ordered GaP0.4As0.6 in R3m, (11-20) surface plane, t_film = 4.0 Å | PBE | conduction band minimum below the vacuum level 3.69 eV
CsYHgS3 in Cmcm | vdW-DF-cx | average electron effective mass 0.33 m_0
Al3Sn in I4/mmm, neutral Al vacancy (site 1 of 2), 32-atom cell, Al-rich | PBE+D3(BJ) (remark: doubtful: it includes the strain energy of another functional's geometry) | defect formation energy -0.05 eV
LiCuAgTeS3I in P1 | PBE | atomic volume 24.8 Å^3/atom
MoSTe in P-3m1, atomically thin sheet, 3 ML | LDA (remark: doubtful) | conduction band minimum below the vacuum level 3.81 eV
NiSi2 in I4/mcm, under +0.8% of biaxial strain in the (001) plane | PBE | N(E) within ~0.4 eV of E_F 0.313 states/eV per atom
V2MnFe in P4/mmm | r2SCAN (remark: doubtful) | atomic volume 13.2 Å^3/atom
Lu4O3S3 in Pm | MACE-MPA-0 (machine-learned potential) | Debye temperature from elastic constants 250.1 K
CdNiCl4 in C2/m | rVV10 | average interlayer spacing 5.651 angstrom
YRh2Si2 in I4/mmm, Rh-site Pt, sublattice concentration 1/10 | PBEsol | N(E) within ~0.4 eV of E_F 0.433 states/eV per atom
ordered GaSe0.75S0.25 in P3m1, Ga-site Ge (site 1 of 4), sublattice concentration 1/16 | PBE+D3(BJ) (remark: doubtful: the moment doesn't fit the electron count, so bands are partly filled on this k-mesh) | total magnetization of the cell 0.673 Bohr magnetons | max. atomic spin moment m_s 0.076 Bohr magnetons
AgCu3O2 in Cmce | LDA | average electron effective mass 0.80 m_0
ZrWTi2C4 in R-3m | PET-OMat-S (machine-learned potential) | stiffness matrix element C44 193.9 GPa | polycrystalline Poisson's ratio ν (Hill average) 0.221 | polycrystalline longitudinal sound velocity 7.924 km s⁻¹ | polycrystalline shear wave velocity 4.742 km s⁻¹ | Debye temperature from elastic constants 704.1 K
Al4GeO8 in C2/m | LAK | hole eff. mass (directional harmonic avg.) 4.814 m_0
ordered BaZr0.5Ti0.5O3 in Fm-3m, neutral missing Ba atom, supercell size: 30 atoms, reference: pure elements | SevenNet-0 (machine-learned potential) | defect formation energy 8.19 eV
Al3PAsSb in Cm, Ge substituting for Sb, 1 in 6 | PBE (remark: doubtful: it includes the strain energy of another functional's geometry) | substitution energy 0.64 eV
ordered Mg0.5Zn0.5O in Pmc21 | r2SCAN | atomic volume 11.8 Å^3/atom
CsRbAgInCl6 in F-43m | PBE | atomic volume 29.8 Å^3/atom
wurtzite indium monophosphide in P63mc, (11-20) surface plane, t_film = 6.3 Å | PBE | calculated min. direct gap 1.471 eV; vs observed: InP (P63mc): band gap 1.42 eV (nanostructure, 300 K, photoluminescence)
Mg4AsBr3Cl2 in P-62m, Mg-site Cu (next to 2 As and 3 Br), Cu doping level: 12.5% | r2SCAN (remark: doubtful) | calculated largest eigenvalue gap in the neighborhood of the Fermi level 1.459 eV
W2MoS5Se in Cm, atomically thin sheet, 1 ML | PBE+D3(BJ) | energy of cleavage 0.55 J m⁻²
MgGeBr6 in R3 | LDA | average electron effective mass 0.49 m_0
GaP, (110) film, about 10 Å thick | rev-vdW-DF2 | conduction band minimum below the vacuum level 4.55 eV
half-Heusler ScAuSn in F-43m | LAK (remark: doubtful: it includes the strain energy of another functional's geometry) | enthalpy of formation -0.71 eV atom⁻¹